- AgNaIn2Te4 (space group No. 121): PET-OMat-S+D3(BJ) (machine-learned potential) formation enthalpy -0.33 eV atom⁻¹
- Li2CaPbCl6 (space group No. 146), uniaxial [0001] strain of +3%, laterally clamped: DFT (PBEsol) (remark: doubtful) hole conductivity effective mass (directional harmonic mean) 2.388 m_0
- PbSnSeTe (space group No. 186): HSE06 hybrid DFT (remark: doubtful: it includes the strain energy of another functional's geometry) formation enthalpy -0.28 eV atom⁻¹
- Co2Pt7 (space group No. 69): DFT (PBEsol) (remark: without LO-TO splitting) top zone-centre optical mode 222 1/cm
- Ga6N2P3Sb (space group No. 6): SCAN density of electronic states g(E) within roughly 0.4 eV on either side of the Fermi level 0.083 states/eV per atom
- Sr3WO6 (tristrontium tungstate) (space group No. 225): r2SCAN meta-GGA (remark: doubtful) hole conductivity effective mass (directional harmonic mean) 1.775 m_0
- C4H12Br4FeAs (space group No. 216), 3 GPa: rVV10 hole conductivity effective mass (directional harmonic mean) 0.795 m_0, maximum local spin moment 3.626 μB
- Fe4CoAl5 (space group No. 123): N12 net spin moment 0.22 μB per atom
- HNiSe2 (space group No. 31), with the lattice vectors of HNiS2: rev-vdW-DF2 computed band gap 0.00 eV
- Ni2Ag2In5Bi (space group No. 156), (0001) in-plane biaxial strain of +1.5%: HSE06 hybrid DFT E_strain 2.747 meV per atom, average in-plane normal stress (+ tensile, − compressive) 1.590 GPa
- Ru2Rh4Ni5 (space group No. 2): HSE06 hybrid DFT density of electronic states g(E) within roughly 0.4 eV on either side of the Fermi level 0.845 states/eV per atom
- Eu2MgZnAl6 (space group C222), +1.5% biaxial strain in the (100) plane: DFT (PBEsol) cell volume per atom 21.2 A^3/atom
- MgZnS2 (space group P3m1): HSE06 hybrid DFT effective mass of electrons 0.22 m_0
- Ca2Co3Zn (space group R-3m): DFT-LDA density of electronic states g(E) within roughly 0.2 eV on either side of the Fermi level 0.935 states/eV per atom, electron spin polarization in an energy window around EF -56.39 %, maximum local spin moment 1.094 μB
- ilmenite-type CuVO3 (space group No. 148), uniaxial strain ε = +1.5% along [0001]: r2SCANh computed band gap 1.26 eV
- Ag2SnSiTe4 (space group No. 5): r2SCAN meta-GGA computed band gap 0.22 eV
- MnFeIr2Co2Pb2 (space group No. 115): PET-OMat-S (machine-learned potential) cell volume per atom 15.7 A^3/atom
- FeCo2Pd (space group No. 156): r2SCAN meta-GGA cell volume per atom 12.3 A^3/atom
- Fe7Cr6 (space group R-3m), +1% biaxial strain in the (0001) plane: r2SCAN meta-GGA density of electronic states g(E) within roughly 0.4 eV on either side of the Fermi level 0.976 states/eV per atom, electron spin polarization in an energy window around EF 28.30 %, maximum local spin moment 3.396 μB, E_strain 0.925 meV per atom, average in-plane normal stress (+ tensile, − compressive) 1.604 GPa
- MgCuSn2 (space group Cmcm): PET-OMat-S (machine-learned potential) Voigt–Reuss–Hill shear modulus 7.91 GPa, E_Hill 22.61 GPa, Hill-averaged Poisson ratio 0.428, polycrystalline longitudinal elastic wave velocity vl 3.198 km s⁻¹, vt (polycrystal) 1.131 km s⁻¹, Debye characteristic temperature from elastic data 136.9 K
- HfTi2Cu4Si4 (space group No. 44), (010) in-plane biaxial strain of -0.5%: CHGNet 0.3.0 (machine-learned potential) cell volume per atom 14.0 A^3/atom
- Pb6Se5Te (space group No. 164): PET-OMAD-S (machine-learned potential) stiffness matrix element C44 40.95 GPa, Hill-averaged Poisson ratio 0.297, polycrystalline longitudinal elastic wave velocity vl 3.000 km s⁻¹, vt (polycrystal) 1.611 km s⁻¹, Debye characteristic temperature from elastic data 173.9 K
- wolframite-type magnesium tungstate (space group No. 13): DFT (PBEsol) cell volume per atom 11.0 A^3/atom; vs measured: volume = 10.98 Å³/atom (diffraction)
- Cs2Mg2KTlTe4 (space group Cm), +4.5% shear strain between [100] and [010]: GLLB-SC computed band gap 3.58 eV
- BaCaMnO4 (space group No. 107): r2SCAN meta-GGA net spin moment 0.00 μB per atom
- Li5RhO4 (space group No. 12): HSE12s net spin moment 0.20 μB per atom
- Rh4CoSi2 (space group R-3m), spins 120° spiral: HSE06 hybrid DFT net spin moment 0.00 μB per atom
- Co4P4Se3S (space group No. 146), (11-20) in-plane biaxial strain of +2%: HSE06 hybrid DFT computed Eg (direct) 2.007 eV, E_strain 12.12 meV per atom, average in-plane normal stress (+ tensile, − compressive) 6.419 GPa
- C2H7N3S2 (space group No. 2), 1 GPa: PET-OMAD-S+D3(BJ) (machine-learned potential) cell volume per atom 8.6 A^3/atom
- SrTiP2O8 (space group P-3m1): BEEF-vdW (remark: doubtful) hole conductivity effective mass (directional harmonic mean) 2.019 m_0
- BaCu3O4 (space group No. 65): DFT (PBEsol) cell volume per atom 14.7 A^3/atom; vs measured: volume = 14.97 Å³/atom (diffraction)
- MgC2 (magnesium acetylide) (space group No. 136), (110) in-plane biaxial strain of +1.5%: vdW-DF-C09 effective mass of electrons 0.43 m_0